Calculated properties

formula	space group	method	result	expt.
Na2Te4O9	P-1	r²SCAN	volume 16 Å³ per atom	Na2Te4O9 (Pccn): volume 15.48 Å³/atom (298 K, diffraction)
KCON$_5$	P2$_1$/c	r2SCAN shifted to the HSE06 gap	computed onset above band gap 0.00 eV; onset of direct absorption at 10 per μm 2.42 eV; direct absorption at 589 nm 0.00 per μm; efficiency of an ideal solar cell 0.5 μm thick by direct absorption 13.4 %	-
Na3P3O6N3H3·H2O	C2	r²SCAN	electrons per atom (filled shells, H 1s) 0.4; band centre from the valence band top (filled shells, H 1s) -6.87 eV	-
ZnRh$_2$Ti$_3$	P4/mmm	r²SCAN	mean Bader basin volume (Ti) 10.2 Å³; mean Bader basin volume (Rh) 20.5 Å³; mean Bader basin volume (Zn) 17.7 Å³	-
PtRuCrW	Pmmm	r²SCAN	mean Bader charge (W) 0.77 e; mean Bader charge (Cr) 0.85 e; mean Bader charge (Ru) -0.41 e; mean Bader charge (Pt) -1.20 e	-
NpNaKCl$_6$	P$\bar{3}$1c	r2SCAN+U	band centre from the valence band top (filled shells, Cl 3p) -1.46 eV	-
CmOBr	P4/nmm	r2SCAN+rVV10	net moment 0.00 μB per formula unit	-
UH2Cl2	R-3m	r2SCAN+rVV10	energy above hull 94 meV/atom; cohesive energy 3.95 eV/atom; density 6.40 g/cm³; formation energy with spin-orbit coupling -1.289 eV/atom	-
NpAg$_2$Na$_2$Se$_4$	C2/m	r²SCAN	electron density of states mass 6.8 m_e; effective density of conduction states at 300 K 4.4e+20 per cm³; distance to the next conduction band of its spin 0.01 eV; hole mass 0.90 m_e; hole density of states mass 1.5 m_e; effective density of valence states at 300 K 4.4e+19 per cm³	-
BaGeB$_2$O$_6$	R$\bar{3}$	r²SCAN	bulk over shear modulus 2.31; longitudinal sound speed 6.46 km/s; transverse sound speed 3.38 km/s; mean sound speed 3.78 km/s; Debye temperature 496 K; minimum lattice thermal conductivity 1.4 W/(m K)	-
RbPbCuCl4	P21/m	r2SCAN+rVV10	band centre from the valence band top (filled shells, Cu 3d) -0.76 eV; electrons per atom (filled shells, Cl 3p) 5.6; band centre from the valence band top (filled shells, Cl 3p) -3.32 eV	-
Ga$_3$Zn$_2$Mg	Cmmm	r²SCAN	elastic constant (C11) 103 GPa; elastic constant (C12) 45.6 GPa; elastic constant (C13) 45.9 GPa; elastic constant (C22) 108 GPa; elastic constant (C23) 43.5 GPa; elastic constant (C33) 123 GPa	-